Task: estimate the SG4 result for SrCaN12 (F222, #22).
Answer: cell volume per atom 14.0 A^3/atom

Q: What does DFT-r2SCAN give for GaAlN2 (C2/m, #12)?
A: The crystal density is 4.960 g/cc, the average nearest-neighbor distance is 1.901 Å, the lattice parameter a is 10.51 Å, the lattice parameter b is 3.300 Å, the c is 5.718 Å and the angle between the a and c axes of the conventional cell is 122.6 deg.

Task: estimate the DFT-r2SCAN result for LuTa2Ru3 (P4/mmm, #123).
Answer: DOS within ~0.2 eV of EF 0.743 states/eV per atom, isotropically averaged Drude plasma energy 3.847 eV, Drude plasma frequency for light polarized in the basal plane 4.328 eV, ħω_p,c 2.633 eV, mean ρ0 × λ over crystal directions 13.80 10⁻¹⁶ Ω m² and ρ0λ within the basal plane 11.23 10⁻¹⁶ Ω m²

Task: estimate the DFT-HSE06 result for MgTiAgIn (P4mm).
Answer: cell volume per atom 19.1 A^3/atom

Q: What does evGW0@r²SCAN give for Cs2AgCl (P4/mmm, #123)?
A: The computed VBM–CBM gap is 2.11 eV.

Task: estimate the DFT-r2SCAN result for W2MoAl (Ama2).
Answer: DOS within ~0.2 eV of EF 0.417 states/eV per atom

Task: estimate the DFT-PBEsol result for Sc5Nb2O12 (C2/m, #12) (-1.5% (100) biaxial strain) (remark: without LO-TO splitting).
Answer: top zone-centre optical mode 799 cm-1

Task: estimate the evGW0@r²SCAN result for AlB4N5 (I-4m2, #119) (uniaxial strain ε = -1% along [110]).
Answer: computed lowest direct bandgap 5.352 eV

Task: estimate the DFT-PBEsol result for Mg3Al2O6 (R3m, #160).
Answer: low-frequency dielectric constant 10.1

Q: What does AM05 give for BaPb2F6 (Immm, #71) (remark: doubtful)?
A: The reciprocal of the direction-averaged inverse hole effective mass is 2.885 mₑ.

Q: What does DFT-r2SCAN give for BaCaPd4Zn4 (Cmmm, #65)?
A: The formation enthalpy is -0.53 eV atom⁻¹.

Task: estimate the DFT-PBEsol result for CdZn3Se2Te2 (P3m1, #156).
Answer: formation enthalpy -0.46 eV atom⁻¹

Task: estimate the r²SCAN+rVV10 result for V2Cr3 (I4/mmm, #139) (+1% (110) biaxial strain).
Answer: cell volume per atom 12.0 A^3/atom

Task: estimate the DFT-PBEsol result for Ba2Y2O5 (C2/m, #12).
Answer: frequency of the lowest Γ-point optical mode (negative values denote imaginary frequencies) 86.58 cm-1, direction-averaged optical dielectric constant 4.290 and n∞ (orientational average) 2.071

Q: What does vdW-DF3-opt2 give for Ca2SeTe (P-6m2, #187) (remark: without LO-TO splitting)?
A: The top zone-centre optical mode is 219 cm-1.

Task: estimate the DFT-HSE06 result for lead dioxide (PbO2) (Pnnm, #58) (under 3 GPa).
Answer: computed lowest direct bandgap 0.651 eV

Task: estimate the TPSS result for MgNi2In (P4/mmm, #123).
Answer: DOS within ~0.2 eV of EF 0.593 states/eV per atom, mean Fermi speed 4.934 10⁵ m/s and total energy with respect to the Fm-3m structure 18.03 meV atom⁻¹

Q: What does TM give for Zn5S4Te (I-4m2, #119) (remark: doubtful: the cell isn't fully relaxed)?
A: The reciprocal of the direction-averaged inverse hole effective mass is 0.478 mₑ.

Task: estimate the PET-OMat-S (machine-learned potential) result for Ba3CaBiTe2Br (Immm, #71).
Answer: formation enthalpy -1.57 eV atom⁻¹

Task: estimate the SCAN result for CdScSe2 (R-3m).
Answer: computed VBM–CBM gap 0.00 eV

Q: What does DFT-HSE06 give for Nb4CuGa (I422, #97)?
A: The computed VBM–CBM gap is 0.00 eV.

Q: What does rVV10 give for SrCaBi4O8 (Cm, #8) (remark: doubtful)?
A: The reciprocal of the direction-averaged inverse hole effective mass is 2.264 mₑ.

Q: What does DFT-PBEsol give for RuGa2Al6 (P-62m, #189)?
A: The bulk modulus B is 98 GPa.

Q: What does rVV10 give for molybdenum tribromide (MoBr3) (C2/m, #12)?
A: The cell volume per atom is 27.1 A^3/atom.
Measurements on MoBr3 (Pmmn) find a volume of 28.53 Å³/atom (diffraction).

Q: What does DFT-r2SCAN give for CdZnTe2 (Pmm2, #25) (-2% (001) biaxial strain) (remark: without LO-TO splitting)?
A: The top zone-centre optical mode is 195 cm-1.

Task: estimate the PET-OMat-S (machine-learned potential) result for MnCo2Ge (Fm-3m) (-3% biaxial strain in the (001) plane).
Answer: energy difference ΔE with respect to the unstrained lattice 14.69 meV atom⁻¹ and half-trace of the in-plane stress tensor (compression negative) -6.215 GPa

Task: estimate the Stillinger-Weber (force field) result for Cd3HgS4 (R3m, #160).
Answer: cell volume per atom 24.9 A^3/atom

Task: estimate the PET-OMat-S (machine-learned potential) result for Co2Fe3 (C2/m, #12) (under biaxial strain of +2.4% in the (001) plane, other dimensions fixed).
Answer: frequency of the lowest Γ-point optical mode (negative values denote imaginary frequencies) 142.1 cm-1

Task: estimate the DFT-r2SCAN result for Mg2RuAl (P63/mmc, #194).
Answer: cell volume per atom 17.5 A^3/atom

Task: estimate the DFT-r2SCAN result for Pt3Ga (Fmmm, #69).
Answer: cell volume per atom 15.1 A^3/atom
When Pt3Ga (P4/mbm) is measured, the volume is 14.76 Å³/atom (diffraction).

Q: What does LAK give for In3PSb2 (P3m1)?
A: The DOS within ~0.2 eV of EF is 0.026 states/eV per atom.

Task: estimate the DFT-r2SCAN result for Fe8Co2GaSn (I4/mmm, #139).
Answer: DOS within ~0.4 eV of EF 0.621 states/eV per atom, spin polarization near the Fermi level -50.65 % and maximum site-projected spin moment 2.941 Bohr magnetons